First-principles data

[PET-OMat-S (machine-learned potential)] TaVC2 (R-3m): formation energy = -0.52 eV/atom
[DFT-PBE] Ir-Ni-Ag-Al compound Ir2NiAgAl4 (Cmmm) (remark: doubtful: it includes the strain energy of another functional's geometry): formation energy = -0.59 eV/atom
[TPSS] lithium tantalum oxide LiTaO3 (Cmcm) (remark: doubtful: it includes the strain energy of another functional's geometry): formation energy = -2.53 eV/atom; vs measured: LiTaO3 (rhombohedral, R3c): formation enthalpy -1416 kJ/mol (powder, 298 K, oxide melt solution calorimetry with thermochemical cycle)
[DFT-PBE] CoPtGeSi (Pm): formation energy = -0.45 eV/atom
[DFT-r2SCAN] Li3Ag3NAs (P3m1) (remark: doubtful: it includes the strain energy of another functional's geometry): formation energy = 0.01 eV/atom
[revPBE] Mn-Pt-Ni-In compound MnPtNiIn (F-43m) (remark: doubtful: it includes the strain energy of another functional's geometry): formation energy = -0.24 eV/atom
[DFT-PBEsol] MoWCo4 (F-43m): formation energy = -0.02 eV/atom
[DFT (LDA)] iron platinum boride FePtB (Ima2) (remark: doubtful: it includes the strain energy of another functional's geometry): formation energy = -0.12 eV/atom
[DFT-PBEsol] PbRuPAs (P3m1): formation energy = 0.11 eV/atom
[SevenNet-0 (machine-learned potential)] D022 NbAl3: formation energy = -0.42 eV/atom
[DFT-PBEsol] praseodymium tin germanide Pr2SnGe2 (P4/mbm): formation energy = -0.75 eV/atom
[MACE-MPA-0 (machine-learned potential)] Ir-Co compound IrCo2 (P3m1): formation energy = 0.04 eV/atom
[DFT-r2SCAN] ScMn2 (P63/mmc) (remark: doubtful: it includes the strain energy of another functional's geometry): formation energy = 0.20 eV/atom
[rev-vdW-DF2] tungsten titanium molybdenum sulfide WTiMo2S8 (P-6m2): formation energy = -1.08 eV/atom
[DFT-PBE] molybdenum chromium carbide MoCrC2 (P6_3/mmc) (remark: doubtful: it includes the strain energy of another functional's geometry): formation energy = 0.01 eV/atom
[DFT-PBE] Mg-Pt-Ag-Ga compound MgPtAgGa (F-43m): formation energy = -0.36 eV/atom
[MACE-MPA-0 (machine-learned potential)] zirconium ruthenium nitride ZrRuN (Pmn2_1): formation energy = -0.64 eV/atom
[DFT-PBEsol] ordered Cs0.5Rb0.5F (P4/mmm): formation energy = -2.56 eV/atom
[DFT-r2SCAN] ordered Sn0.125Si0.875 (Amm2): formation energy = 0.09 eV/atom
[DFT (LDA)] Nb2Co3Ag (R-3m) (remark: doubtful): formation energy = 0.13 eV/atom
[r2SCAN+D3(BJ)] Na4SrTe2F2 (P4/mmm) (remark: doubtful: it includes the strain energy of another functional's geometry): formation energy = -1.82 eV/atom
[revPBE] Ga2Si2O7 (C2/c) (remark: doubtful: it includes the strain energy of another functional's geometry): formation energy = -2.17 eV/atom
[PBEsol+D3(BJ)] K4SrSe2F2 (P4/mmm) (remark: doubtful: it includes the strain energy of another functional's geometry): formation energy = -1.68 eV/atom
[optB88-vdW] Sr2HfSnO6 (I4/m): formation energy = -3.16 eV/atom
[DFT-PBE] CaAuAs (P63/mmc) (remark: doubtful: it includes the strain energy of another functional's geometry): formation energy = -0.87 eV/atom
[PW91] rock-salt PbSe (Fm-3m), started as R3m (remark: doubtful: it includes the strain energy of another functional's geometry): formation energy = -0.58 eV/atom; vs measured: formation enthalpy -99.6 kJ/mol
[DFT-PBE] ordered NbS1.5Se0.5, nanosheet: formation energy = -1.05 eV/atom
[DFT-PBE] HgMg2SeTe2 (I-4m2): formation energy = -0.74 eV/atom
[DFT (LDA)] zircon-type ScAsO4: formation energy = -2.49 eV/atom
[AM05] C15 Mg2La (Fd-3m): formation energy = -0.12 eV/atom
[DFT-PBE] tungsten titanium carbide WTiC2 (R-3m): formation energy = -0.49 eV/atom
[DFT-PBEsol] lanthanum aluminum oxide La3AlO6 (Cm): formation energy = -3.33 eV/atom